Simulation summary

When ordered CoNiGe0.5Si1.5 in Pm, no. 6 (under biaxial strain of -1.5% in the (001) plane, other dimensions fixed) is calculated with PBE, the theoretical VBM–CBM gap is 0.00 eV.

We ran PBEsol on a sheet of VSnS4 (-0.75% biaxial strain in its plane) and found that its theoretical VBM–CBM gap is 0.00 eV.

We ran PBE on Zr3Si3N8 in P-6, no. 174 (with the lattice vectors of Ge3Si3N8) and found that its theoretical VBM–CBM gap is 1.06 eV.

We ran PBEsol+D3(BJ) on ordered AlSb0.25As0.75 in P-43m, no. 215 (+1.5% uniaxial deformation along [001]) and found that its theoretical VBM–CBM gap is 0.58 eV.

When MgGa2GeN4 in I-4 (+1.5% biaxial strain in the (001) plane) is calculated with HSE06@PBE, the theoretical VBM–CBM gap is 3.16 eV.

We ran PBE0 on B2 rubidium fluoride and found that its theoretical VBM–CBM gap is 8.67 eV. In experiments on RbF (rocksalt, Fm-3m), the band gap is 10.5 eV (80 K, direct, Γ15(3/2)-Γ1 interband threshold, optical absorption).

We ran PBEsol on ordered AlAs0.5Sb0.5 in C222, no. 21 (uniaxially strained by -4.5% along [100], zero transverse strain) and found that its theoretical VBM–CBM gap is 0.80 eV.

We ran LDA on AlBNAs in P3m1 and found that its theoretical VBM–CBM gap is 0.00 eV.

We ran HSE06+D3(BJ) on MgZn5S6 in P3m1, no. 156 and found that its theoretical VBM–CBM gap is 3.52 eV.

When cubic barium metatitanate (+1% uniaxial deformation along [110]) is calculated with GW (G₀W₀@PBEsol), the theoretical VBM–CBM gap is 3.10 eV. As measured, unstrained BaTiO3 (Pm-3m) has a band gap of 3.41 eV (thermal gap from high-temperature equilibrium conductivity (above 600 C), conductivity minimum vs PO2).

When a two-dimensional (2D) nanosheet of indium(II) telluride (InTe) (in-plane εxx = εyy = +0.5%) is calculated with HSE06, the theoretical VBM–CBM gap is 1.90 eV.

When Ta3Nb5N8 in P3m1 (-0.8% biaxial strain in the (0001) plane) is calculated with PBE, the theoretical VBM–CBM gap is 0.00 eV.

We ran PBEsol on cubic strontium titanium trioxide in Pm-3m, no. 221 and found that its theoretical VBM–CBM gap is 1.85 eV. In the lab, SrTiO3 (Pm-3m) shows a band gap of 3.3 eV (perovskite).

We ran rev-vdW-DF2 on Pb2SnO3 in P2_1/m, no. 11 (uniaxially strained by -3.6% along [100], zero transverse strain) and found that its theoretical VBM–CBM gap is 0.36 eV.

When Ba4PbTi5O15 in P4/mmm, no. 123 (-0.5% uniaxial deformation along [110]) is calculated with PBE, the theoretical VBM–CBM gap is 1.78 eV.

When TiPdGe2 in Pmn21 (+1.12% shear strain between [001] and [100]) is calculated with PBE, the theoretical VBM–CBM gap is 0.00 eV.

When CuGaSSe in Cc, no. 9 (under biaxial strain of +1.5% in the (001) plane, other dimensions fixed) is calculated with HSE06+D3(BJ)-ATM, the theoretical VBM–CBM gap is 1.40 eV. In experiments on unstrained CuGaSSe (I-42d), the band gap is 2.08 eV (experimental value quoted from Samanta).

When SbAlPAs in P3m1, no. 156 is calculated with PBE, the theoretical VBM–CBM gap is 0.00 eV.

When Sr2RuSnO6 in I4/m (+0.8% uniaxial strain along [001]) is calculated with PBEsol, the theoretical VBM–CBM gap is 0.00 eV.

We ran HSE06@PBE on GaAl2Sb2As in Imm2, no. 44 and found that its theoretical VBM–CBM gap is 1.03 eV.

When Ti3C2F in P-4m2 (+3.38% shear strain between [100] and [001]) is calculated with PBEsol, the theoretical VBM–CBM gap is 0.00 eV.

When CrTeO6 in P4mm, no. 99 (pressurized to 10 GPa) is calculated with rev-vdW-DF2 (remark: doubtful: the gap is so narrow that the bands may be crossed or inverted), the theoretical VBM–CBM gap is 0.06 eV.

When NbWAsP3 in Cm, no. 8 (-1.2% (001) biaxial strain) is calculated with revPBE, the theoretical VBM–CBM gap is 0.00 eV.

When ordered AlTe0.25Se0.5S0.25 in P3m1, no. 156 (-1.6% uniaxial deformation along [1-100]) is calculated with HSE06@PBE, the theoretical VBM–CBM gap is 0.87 eV.